Calculations on Al5N4P [No. 119] with r²SCAN (remark: without LO-TO splitting) yield a highest zone-center phonon of 770 cm⁻¹.

With r²SCAN, we obtain for Ba8CuAu3 [C2/m] a density of states within about 0.4 eV of the Fermi level of 0.904 states/eV per atom, a highest zone-centre vibration of the computed cell of 97.89 cm⁻¹ and an energy of mixing from Ba2Cu and Ba2Au in the I4/mmm structure of 0.330 meV/atom.

With GFN1-xTB (tight binding), we obtain for In4P2AsSb [I-4] a shear modulus (Hill average) of 14.90 GPa, a Young's modulus (Hill average) of 41.24 GPa, an elastic constant C11 of 74.27 GPa, an elastic constant C12 of 51.54 GPa, an elastic constant C13 of 52.12 GPa and an elastic constant C33 of 72.26 GPa.

Calculations on Pd2PtCu [No. 123] with PBEsol yield a volume of 13.9 Å³ per atom.

Calculations on SrNi2Ge [P63/mmc] with r²SCAN yield a density of 6.059 g/cm³, a mean distance to the nearest neighbour of 2.531 Å, a lattice constant a of 4.097 Å, a lattice constant c of 10.47 Å and a mean distance from the Sr site to its 8 nearest neighbours of 3.202 Å.

Calculations on RbLiSnCl6 [No. 149] with PBEsol (remark: doubtful) yield a hole mass (harmonic mean over directions) of 5.496 m_e.

With r²SCAN, we obtain for chalcopyrite cadmium tin arsenide (+3% strain applied along the [110] axis) a volume of 28.7 Å³ per atom.

With PET-OMAD-S (machine-learned potential), we obtain for BaIn2S2Se2 [No. 66] a bulk modulus of 29 GPa.

Calculations on AuPS2 [No. 6] with rev-vdW-DF2 yield a shear modulus (Hill average) of 14.60 GPa, a Young's modulus (Hill average) of 37.38 GPa and a Poisson's ratio (Hill average) of 0.280.

Calculations on zirconium trisulfide [No. 11] (-1% strain applied along the [100] axis) with r²SCAN+D3(BJ) (remark: without LO-TO splitting) yield a highest zone-center phonon of 539 cm⁻¹. Measurements on unstrained ZrS3 (P21/m) find a highest zone-centre phonon of 529 cm⁻¹ (298 K, Ag mode, Raman).

With PBEsol, we obtain for LaRu2P2 [I4/mmm] a calculated band gap of 0.00 eV. When it is measured, the band gap is 0 eV (a metal, no gap).

With PBEsol, we obtain for MgSiPAs [No. 24] a calculated smallest direct gap of 1.084 eV.

With r²SCAN, we obtain for zinc-blende magnesium selenide [No. 216] (+3% (110) biaxial strain) a density of 3.161 g/cm³, a mean distance to the nearest neighbour of 2.590 Å, a shortest distance from Se to its first shell of neighbours of 2.590 Å, a longest distance from Se to its first shell of neighbours of 2.619 Å and a strain normal to the (110) plane of -2.340 %. In experiments on unstrained MgSe (rock salt, Fm-3m), the density is 4.2 g/cm³.

With LDA, we obtain for tin disulfide [No. 139] a volume of 19.8 Å³ per atom.

With HSE06, we obtain for Zr3GeO8 [No. 215] (remark: doubtful) a hole mass (harmonic mean over directions) of 2.796 m_e.

Calculations on Ni4Al [No. 87] with PBEsol yield a density of states within about 0.4 eV of the Fermi level of 1.324 states/eV per atom.

Calculations on CsCaTlF4 [No. 107] with PET-MAD-S 1.6 (machine-learned potential) yield a volume of 20.4 Å³ per atom.

With HSE06, we obtain for ZrPtCuSn [No. 216] a lowest optical phonon at the zone centre (negative if imaginary) of 96.42 cm⁻¹.

With r²SCAN, we obtain for Cs4RbCuO2Te [No. 123] (applied [110]–[001] shear of +3.38%) (remark: without LO-TO splitting) a highest zone-center phonon of 609 cm⁻¹.

Calculations on ZrTiAg [No. 123] (at the lattice parameters of ZrTiCu) with r²SCAN+SOC yield a calculated band gap of 0.00 eV.

Calculations on In2AgSn2 [No. 164] with r²SCAN+D3(BJ) yield a volume of 26.0 Å³ per atom.

With PET-OMat-S (machine-learned potential), we obtain for W3NbMo2Ru3Ni3 [P-1] a shear modulus (Hill average) of 104.2 GPa, a Young's modulus (Hill average) of 275.0 GPa, a highest zone-centre vibration of the computed cell of 252.0 cm⁻¹, an energy of mixing from WMoRuNi and WNbRuNi in the Pmmm structure of -0.777 meV/atom, a Poisson's ratio (Hill average) of 0.319 and a longitudinal speed of sound in a polycrystal of 5.543 km/s.

Calculations on ordered Hg0.4Zn0.6S0.6Te0.4 [No. 160] with MACE-MPA-0 (machine-learned potential) yield a lowest optical phonon at the zone centre (negative if imaginary) of 19.55 cm⁻¹.

Calculations on Hf2Zr3NbN6 [No. 187] with PBEsol yield a density of states within about 0.4 eV of the Fermi level of 0.291 states/eV per atom, a shear modulus (Hill average) of 166.5 GPa, a Young's modulus (Hill average) of 416.9 GPa, an elastic constant C11 of 527.3 GPa, an elastic constant C12 of 151.9 GPa and an elastic constant C13 of 151.0 GPa.

Calculations on Nb2BSb [No. 194] with r²SCAN+SOC yield a formation energy of -0.53 eV per atom.

With r²SCAN, we obtain for chalcopyrite copper gallium diselenide a shear modulus (Hill average) of 32.39 GPa, a Young's modulus (Hill average) of 84.16 GPa, an elastic constant C11 of 96.88 GPa, an elastic constant C12 of 55.59 GPa, an elastic constant C13 of 56.49 GPa and an elastic constant C33 of 97.77 GPa.

With PET-OMat-S (machine-learned potential), we obtain for Ti5Mo3 [No. 25] a formation energy of -0.05 eV per atom.

Calculations on ordered ZrAgAl0.25Ga0.75 [No. 44] with r²SCAN (remark: doubtful: the cell and its end members may not have kept one structure) yield an energy of mixing from ZrAgAl and ZrAgGa in the P-6m2 structure of -0.451 meV/atom.

Calculations on PdAgZn [No. 107] with HSE12s (remark: doubtful: it relaxed to a cell whose proportions differ from the given one's by over 8%) yield an elastic Debye temperature of 231.4 K.

With HISS+SOC, we obtain for CaAuPdGe2 [I-4m2] a density of states within about 0.2 eV of the Fermi level of 0.326 states/eV per atom.

With DSH, we obtain for K2MoF5 [No. 123] (remark: not the ground state) a calculated band gap of 7.46 eV.

With HISS, we obtain for ordered Sn0.1Si0.4Ge0.5 [No. 44] (remark: doubtful) an electron effective mass of 0.25 electron masses.